CAsO3 (R-3m)
functional: rVV10
remark: without LO-TO splitting
highest optical phonon frequency at Γ: 1437 cm-1

AsCuS (Pmn21)
functional: DFT-LDA
average volume per atom: 16.3 Å³ per atom
experiment: AsCuS (Pnma): volume 19.37 Å³/atom (diffraction)

AuHf4Ir (P4/mmm), +2% uniaxial strain along [001]
functional: DFT (PBEsol)
lowest optical-branch frequency at the BZ center (negative for an imaginary mode): 64.25 cm-1

Pb5SeTe4 (C2/m), +1% biaxial strain in the (010) plane
functional: HSE06 hybrid DFT
average volume per atom: 33.9 Å³ per atom